First-principles data

When Pd$_{2}$Ag$_{3}$Ti$_{3}$ (No. 166) is calculated with EAM (force field) (remark: without LO-TO splitting), the maximum zone-center phonon frequency (no LO-TO splitting) is 289 1/cm. When Na$_{2}$RbCsSeS (No. 38) is calculated with HSE06, the computed band-gap energy is 3.09 eV. We ran r2SCAN on CdPb$_{3}$S$_{4}$ (No. 139) and found that its formation energy is -0.65 eV per atom. We ran GLLB-SC on lead bromide chloride (No. 65) and found that its hole conductivity effective mass (directional harmonic mean) is 1.080 m0. When Ba4ZrTaRu2O12 (R-3m) (+0.5% biaxial strain in the (0001) plane) is calculated with PBEsol, the volume per atom is 14.1 Å3/atom. When B$_{4}$P$_{2}$BiSb (No. 156) is calculated with PBEsol, the computed band-gap energy is 0.00 eV. We ran rVV10 on Co$_{2}$Ta (No. 227) and found that its DOS within ~0.2 eV of E$_{F}$ is 1.448 states/eV per atom, its spin polarization near the Fermi level is -20.31 % and its largest local spin magnetic moment μ$_{spin}$ is 0.339 μ_B. We ran MVS on Fe2Pd5Ni3 (C2/m) and found that its DOS within ~0.2 eV of E$_{F}$ is 0.890 states/eV per atom, its spin polarization near the Fermi level is -71.56 % and its largest local spin magnetic moment μ$_{spin}$ is 3.270 μ_B. When CoY$_{3}$Te (No. 11) (+4.5% shear, axes [010] and [100]) is calculated with HSE06, the computed band-gap energy is 0.00 eV. When Pt$_{3}$Ni (No. 221) (using the NiCd$_{3}$ cell parameters) is calculated with PBEsol, the K$_{0}$ is 68 GPa. When Ge$_{6}$SnSi$_{3}$C$_{6}$ (No. 6) (+2% biaxial strain parallel to (001)) is calculated with PBEsol, the volume per atom is 14.5 Å3/atom. When CO2 (P42/mnm) (at 2 GPa) is calculated with SevenNet-l3i5+D3(BJ) (machine-learned potential) (remark: without LO-TO splitting), the maximum zone-center phonon frequency (no LO-TO splitting) is 2317 1/cm. Measurements on CO2 (alpha-CO2 (cubic), Pa-3) find a highest zone-centre phonon of 2344 cm⁻¹ (film, 65 K, infrared transmission spectroscopy). When CuGa4AlTe8 (P-42m) (+3% uniaxial strain along [001], other dimensions held) is calculated with Hartree-Fock, the median photon energy hν for optical transitions is 10.39 eV. When Zr4HfC4 (I4/m) is calculated with PBEsol, the DOS within ~0.2 eV of E$_{F}$ is 0.264 states/eV per atom. We ran r2SCAN on In$_{4}$NPBi$_{2}$ (No. 156) (remark: doubtful: this method may have relaxed the cell to another structure than the given one) and found that its volume per atom is 28.3 Å3/atom. When CoTa$_{2}$ (No. 140) (uniaxial [001] strain of +1.6%) is calculated with r2SCAN, the ΔE vs. the undeformed cell is 4.060 meV per atom and the uniaxial tensile stress (negative in compression) is 5.040 GPa. When YSrF$_{5}$ (No. 15) is calculated with BLYP, the computed E$_{g}$ (direct) is 7.306 eV. We ran MS1 on GaNi$_{2}$Mg (No. 225) and found that its DOS within ~0.2 eV of E$_{F}$ is 0.625 states/eV per atom and its average v$_{F}$ is 5.042 10⁵ m/s. We ran HSE06 on InCoY (No. 12) (remark: doubtful: it relaxed to a cell whose proportions differ from the given one's by over 8%) and found that its formation energy is -0.14 eV per atom. When Al$_{5}$Cu$_{3}$NiRh (No. 99) is calculated with TM, the DOS within ~0.2 eV of E$_{F}$ is 0.318 states/eV per atom. When AlCu$_{3}$Ni (No. 107) (at a pressure of 2.5 GPa) is calculated with r2SCAN, the DOS within ~0.2 eV of E$_{F}$ is 0.413 states/eV per atom. We ran PBEsol on Ga$_{2}$AgNaS$_{4}$ (No. 121) and found that its average electron effective mass is 0.20 m0. We ran SevenNet-0 (machine-learned potential) on NaBaHfNbO6 (F-43m) and found that its formation energy is -2.92 eV per atom. We ran vdW-DF-cx on aluminum orthoniobate (No. 18) and found that its volume per atom is 10.2 Å3/atom.